Simulation summary

We ran r2SCAN on a neutral O vacancy in NaIrO2 in R-3m (O-rich) and found that its formation enthalpy is 3.2 eV.
We ran r2SCAN on cubic Zr6In2N in Fm-3m, no. 225 and found that its formation energy from the elements is -0.6 eV atom⁻¹.
When tetragonal Ho2Pd2In in P4/mbm, no. 127 is calculated with r2SCAN, the volume is 21 A^3/atom.
When RbLaI4 in C2/c is calculated with the study of doping limits (r2SCAN+rVV10, against HSE06's band edges), the n-type doping limit below the CBM is 0.23 eV.
We ran a fit to the RPA's screening (on r2SCAN's bands) on Mg15SnTe8S8 in C2 and found that its screening parameter is 1.14 Å⁻¹.
We ran HSE06 on SrZnB2O5 in P-1 and found that its calculated min. direct gap is 5.77 eV.
When rhombohedral FeGa(11-20) in R-3m, no. 166 is calculated with r2SCAN, the surface formation energy is 1.4 J/m^2.
We ran r2SCAN+rVV10 on monoclinic PdN6O14 in P21/c, no. 14 and found that its ρ_calc is 2.63 g/cm³, its decomposition energy (negative if stable) is 47 meV/atom and its atomisation energy per atom is 3.72 eV atom⁻¹.
When Ag2ZnSnS4 in I-4 is calculated with r2SCAN+rVV10, the energy cost of the most favourable interchange of two atoms of different species is 0.56 eV.
We ran r2SCAN on tetragonal TbMn2Si2 in I4/mmm, no. 139 and found that its formation energy from the elements is -0.6 eV atom⁻¹.
We ran r2SCAN on orthorhombic KCoN in Pnma, no. 62 (without spin polarization) and found that its ρ_calc is 3.42 g/cm³, its atomisation energy per atom is 3.46 eV atom⁻¹ and its DOS at E_F is 1.403 per eV per atom.
Experiment gives Zr3GeO8 (I-42m) a volume of 10.91 Å³/atom (diffraction). When Zr3GeO8 in I-42m (compare: mixture) is calculated with PBEsol, the PBEsol equilibrium volume is 10.86 A^3/atom and the PBEsol formation energy is -3.081 eV atom⁻¹.
We ran r2SCAN on hexagonal CeCuGe(10-12) in P63/mmc, no. 194 and found that its work function φ is 3.3 eV.
We ran the study of a defect (r2SCAN, against HSE06's band edges, with one trapped carrier's self-interaction removed) on Ga substituting for Ge (GaGe) in trigonal barium tetragermanate in P321, no. 150 and found that its dopant formation energy at mid-gap is 0.75 eV.
We ran DD-r2SCANH with spin-orbit coupling on orthorhombic In5As3S3 in Pmm2, no. 25 and found that its smallest vertical gap relative to the band gap E_g, both from DD-r2SCANH is 0.00 eV.
We ran r2SCAN on thorite (thorium silicate) and found that its self-trapped hole level depth is 1.63 eV, its self-trapping energy E_ST of a hole is 0.42 eV and its depth of the self-trapped hole level on O is 1.63 eV.